Simulation summary

## MgAl2O4 spinel (#227), biaxially strained by -0.5% in the (001) plane
PET-OMat-S (machine-learned potential) results
volume: 9.7 Å³ per atom
experimental value: unstrained MgAl2O4 (Fd-3m): volume = 9.45 Å³/atom (diffraction)

## beta-PbF2, +3% (111) biaxial strain, out-of-plane dimension fixed
DFT (PBEsol) results
mean distance to the nearest neighbour: 2.567 Å
shortest distance from F to its first shell of neighbours: 2.567 Å
longest distance from F to its first shell of neighbours: 2.614 Å

## lonsdaleite Ge, under +4.5% shear between [1-100] and [0001]
Tersoff (force field) results
energy relative to the unstrained cell: 7.596 meV/atom
shear stress: 2.367 GPa

## Cs3Bi7Se12 (#8)
PET-OMat-S+D3(BJ) (machine-learned potential) results
volume: 32.8 Å³ per atom
experimental value: volume = 33.29 Å³/atom (293 K, diffraction)

## ZrO2 (#29), +3% strain along [010], no Poisson relaxation
rigid-ion Morse (force field) results
energy relative to the unstrained cell: 15.68 meV/atom
uniaxial stress, positive in tension: 14.44 GPa

## Ge3STe2 (#139)
PET-OMAD-S (machine-learned potential) results
energy of formation: -0.10 eV per atom

## InScNP (#156), biaxially strained by +2.25% in the (0001) plane
PET-OMAD-S (machine-learned potential) results
volume: 19.6 Å³ per atom

## ordered Zr0.5Ti0.5N (#123), 3 GPa
r2SCAN meta-GGA results
density of states within about 0.2 eV of the Fermi level: 0.414 states/eV per atom
mean Fermi velocity: 7.326 10⁵ m/s

## ZnSiN2 (R3m)
r2SCAN meta-GGA results
calculated smallest direct gap: 1.157 eV

## SnGeBi4Te8, sheet, isotropic in-plane strain of +2.4%
DFT (PBEsol) results
mean electron mass: 0.10 electron masses

## TaTiN (#157)
r2SCAN meta-GGA results
volume: 12.7 Å³ per atom

## Sr2HfPbO6 (#87)
HSE06@PBE results
calculated smallest direct gap: 4.169 eV

## InAuO (#67)
DFT (PBEsol) results
lattice constant a: 6.201 Å
lattice constant b: 8.485 Å
lattice constant c: 4.494 Å
density: 9.208 g/cm³
mean distance to the nearest neighbour: 2.119 Å

## TiTaSi2 (P-6m2)
DFT (PBE) results
lattice constant a: 2.943 Å
lattice constant c: 8.299 Å
density: 7.601 g/cm³
mean distance to the nearest neighbour: 2.668 Å

## ordered Hf0.5Ti0.5S2 (#164), +2.4% axial strain in the [0001] direction
PBE+D3(BJ) results
volume: 20.3 Å³ per atom

## Ag2GaAlS4 (#82)
WC results
calculated smallest direct gap: 1.485 eV

## NbRe2 (#139)
DFT (PBE) results
bulk modulus: 293 GPa

## Ta3SnTe6 (P63/mcm)
DFT (PBE) results
remark: doubtful
density of states within about 0.4 eV of the Fermi level: 0.378 states/eV per atom

## NaPdPSe4 (#140)
PBE0@PBE results
calculated band gap: 2.27 eV

## HfSb (#221)
DFT (PBEsol) results
calculated band gap: 0.00 eV

## Bi2O2Se (I4/mmm), -1.6% uniaxial strain along [001]
PBE+D3(BJ) results
volume: 18.2 Å³ per atom
experimental value: unstrained Bi2O2Se (I4/mmm): volume = 18.49 Å³/atom (diffraction)

## cubic RuSe2
DFT (PBE) results
remark: without LO-TO splitting
top optical phonon: 267 cm⁻¹

## rock-salt CaSe (Fm-3m)
HSE06 hybrid DFT results
calculated band gap: 3.11 eV
experimental value: band gap = 3.85 eV (NaCl type, single crystal, 2 K, indirect, X conduction band to Gamma valence band)

## CuInSe2 (P-4m2), +3% uniaxial strain along [001]
HSE06 hybrid DFT results
calculated smallest direct gap: 0.569 eV
experimental value: unstrained CuInSe2 (chalcopyrite, I-42d): band gap = 1.04 eV

## In3GaAs2Sb2 (#160), +1% axial strain in the [11-20] direction
DFT (PBE) results
energy relative to the unstrained cell: 0.513 meV/atom
uniaxial stress, positive in tension: 0.575 GPa

## TiSiO4 (#5)
MACE-MPA-0 (machine-learned potential) results
volume: 16.0 Å³ per atom

## hcp Ag (#194)
SCAN results
density of states within about 0.2 eV of the Fermi level: 0.277 states/eV per atom
mean Fermi velocity: 13.62 10⁵ m/s

## Hf3InN4 (#221)
PET-OMAD-S (machine-learned potential) results
bulk modulus: 229 GPa

## Si3Ge2Sn (#44)
GFN1-xTB (tight binding) results
shear modulus (Hill average): 31.64 GPa
Young's modulus (Hill average): 83.19 GPa
Poisson's ratio (Hill average): 0.315
Vickers hardness (empirical estimate): 4.778 GPa
longitudinal speed of sound in a polycrystal: 5.429 km/s
transverse speed of sound in a polycrystal: 2.824 km/s

## W2MoO9 (#123)
PET-OMat-S (machine-learned potential) results
elastic constant C44: 73.82 GPa

## In2NP (R3m), on the lattice of In2NAs
r2SCAN meta-GGA results
density of states within about 0.2 eV of the Fermi level: 0.123 states/eV per atom

## GaB5N5As (#156)
DFT-LDA results
remark: doubtful: it includes the strain energy of another functional's geometry
energy of formation: -0.50 eV per atom